How well do first-principles methods describe C9H9NO2S (P-1)?

Volume: calculated: r²SCAN+rVV10 9.81 Å³/atom | experiment: 10.60 Å³/atom (296 K, diffraction)